According to r²SCAN, a randomly substituted solid solution of Er3.75Y1.25Si3 [P63/mcm] has a volume of 23.8 Å³ per atom.

At the r²SCAN level, Cu2GaAl3 [P-4m2] shows a volume of 15.7 Å³ per atom.

According to r²SCAN, a randomly substituted solid solution of Ho0.508Y0.492N [Fm-3m] has a volume of 14.5 Å³ per atom.

According to r²SCAN, a randomly substituted solid solution of Al0.508Ir0.492 [Fm-3m] has a volume of 14.4 Å³ per atom.

According to r²SCAN, a randomly substituted solid solution of Ta0.5Ti0.5C [Fm-3m] has a volume of 10.7 Å³ per atom.

At the r2SCAN+U level, a randomly substituted solid solution of LuMn0.75Ni0.25O3 [P21/c] shows a volume of 10.8 Å³ per atom.

When PtF4 (Fdd2) is measured, the volume is 12.71 Å³/atom (293 K, diffraction). At the r²SCAN level, PtF4 [Fdd2] shows a volume of 12.8 Å³ per atom.

According to r2SCAN+rVV10, I-Cu2WS4 [I-42m] has a volume of 21.0 Å³ per atom.